{"compound": "CsSbF6", "space_group": "#148", "method": "HSE06@PBE", "calculated band gap [eV]": 7.69}
{"compound": "MgCdS2", "space_group": "R-3m", "method": "DFT (LDA)", "calculated band gap [eV]": 1.12}
{"compound": "BiSb3Se2Te4", "space_group": "Pm", "method": "PBE+D3(BJ)", "calculated band gap [eV]": 0.18}
{"compound": "Hf3Ta3Al2C4", "space_group": "#156", "method": "DFT (r2SCAN)", "calculated band gap [eV]": 0.00}
{"compound": "MgPb3ZnTe5", "space_group": "Cm", "method": "HSE06@PBE", "calculated band gap [eV]": 0.76}
{"compound": "W2Mo2S3Se5", "space_group": "P3m1", "system": "at 6 GPa", "method": "vdW-DF-cx", "calculated band gap [eV]": 0.30}
{"compound": "HgZn5Te6", "space_group": "Cm", "system": "-3% biaxial strain in the (100) plane", "method": "DFT (r2SCAN)", "calculated band gap [eV]": 1.31}
{"compound": "lonsdaleite (C)", "system": "at 2 GPa", "method": "GW (G0W0 from PBEsol)", "calculated band gap [eV]": 4.45, "experiment": "C (diamond, Fd-3m) at ambient pressure: band gap 5.47 eV (300 K)"}
{"compound": "CdZn2Se3", "space_group": "P3m1", "system": "P3m1 order with 17% unlike pairs", "method": "HSE06@PBE", "calculated band gap [eV]": 1.61}
{"compound": "ZrPbSi2O8", "space_group": "#47", "system": "at 7.5 GPa", "method": "DFT (LDA)", "calculated band gap [eV]": 0.20}
{"compound": "GaAl2B3N6", "space_group": "#8", "system": "+1.5% uniaxial strain along [010], other dimensions held", "method": "PBE0@PBE", "calculated band gap [eV]": 3.75}
{"compound": "Ni3TeO6", "space_group": "#146", "method": "HSEsol", "remark": "not the ground state", "calculated band gap [eV]": 2.26, "experiment": "band gap 2.6 eV (single crystal, optical transmittance)"}
{"compound": "rock-salt GeC", "method": "WC", "calculated band gap [eV]": 0.00}
{"compound": "half-Heusler ScNiSb", "method": "WC", "calculated band gap [eV]": 0.27, "experiment": "band gap 0.38 eV (Arrhenius fit of resistivity)"}
{"compound": "SnGeS4", "space_group": "P-3m1", "method": "DFT (LDA)", "calculated band gap [eV]": 0.54}
{"compound": "InScZnO4", "space_group": "#160", "system": "+2% biaxial strain in the (0001) plane", "method": "DFT (LDA)", "calculated band gap [eV]": 1.84}
{"compound": "cubic LaAlO3", "space_group": "#221", "method": "GW (G0W0 from PBE)", "calculated band gap [eV]": 4.70, "experiment": "LaAlO3 (perovskite): band gap 5.6 eV (d-state bandgap)"}
{"compound": "La3AgGeS7", "space_group": "#173", "method": "DFT (PBE)", "calculated band gap [eV]": 1.99, "experiment": "band gap 2.5 eV (hexagonal)"}
{"compound": "ZrVW", "space_group": "Imma", "method": "rSCAN", "calculated band gap [eV]": 0.00}
{"compound": "HfSnSSe3", "system": "sheet, on the lattice of HfTiSSe3", "method": "DFT (PBE)", "calculated band gap [eV]": 0.00}
{"compound": "BiScO3", "space_group": "#161", "method": "DFT (r2SCAN)", "calculated band gap [eV]": 3.55}
{"compound": "TiSi2GeO8", "space_group": "P-1", "system": "at 12 GPa", "method": "PBE0", "calculated band gap [eV]": 4.33}
{"compound": "wurtzite ZnTe", "space_group": "P63mc", "method": "DFT (r2SCAN)", "calculated band gap [eV]": 1.83, "experiment": "ZnTe (P63mc): band gap 2.3 eV (nanostructure, micro-photoluminescence of single nanowires at room temperature)"}
{"compound": "TiSi3O8", "space_group": "Cmmm", "system": "on the lattice of GeSi3O8", "method": "DFT (PBE)", "calculated band gap [eV]": 1.87}
{"compound": "BaSrZrTiO6", "space_group": "#25", "method": "PBE0", "calculated band gap [eV]": 4.85}
{"compound": "BaCdSb2", "space_group": "I4/mmm", "method": "DFT (r2SCAN)", "calculated band gap [eV]": 0.00}
{"compound": "ZnSnN2", "space_group": "#160", "system": "+2% biaxial strain in the (0001) plane", "method": "DFT (PBEsol)", "calculated band gap [eV]": 0.00}
{"compound": "GeSc3SbS7", "space_group": "P3m1", "method": "DFT (LDA)", "calculated band gap [eV]": 0.33}
{"compound": "BaPbZr2O6", "space_group": "#38", "system": "at 12 GPa", "method": "HSE06@PBE", "calculated band gap [eV]": 5.28}
{"compound": "Ge4SSe3", "space_group": "#6", "method": "HSE06@PBE", "calculated band gap [eV]": 1.32, "experiment": "GeS0.25Se0.75 (alloy, Pnma): band gap 1.27 eV (nanostructure, diffuse reflectance)"}
{"compound": "MgZnO2", "space_group": "#156", "system": "-1% uniaxial strain along [0001]", "method": "HSE06@PBE", "calculated band gap [eV]": 3.49, "experiment": "MgZnO2 (alloy, P63mc): band gap 4.5 eV (film)"}
{"compound": "Pd2GeIn", "space_group": "C222", "system": "at 10 GPa", "method": "DFT (PBEsol)", "calculated band gap [eV]": 0.00}